hybrid DFT (HSE06) run on Au5Cu (010) (#38), 5.7 Å thin film finished: near-Fermi-level density of states (DOS, window half-width ≈ 0.2 eV) = 0.177 states/eV per atom
DFT-PBEsol run on NdTiGe (P4/nmm) finished: near-Fermi-level density of states (DOS, window half-width ≈ 0.2 eV) = 3.571 states/eV per atom, spin polarization near E_F = 69.20 %, largest atomic spin magnetic moment = 3.167 μ_B; vs experiment: ordered moment = 2.6 μB (for Nd, 2 K, neutron powder diffraction)
hybrid DFT (HSE06) run on Y4ScSb5 (#87) finished: near-Fermi-level density of states (DOS, window half-width ≈ 0.2 eV) = 0.101 states/eV per atom
hybrid DFT (HSE06) run on Ca4Mg (001) (#114), 7.7 Å thin film finished: near-Fermi-level density of states (DOS, window half-width ≈ 0.2 eV) = 0.800 states/eV per atom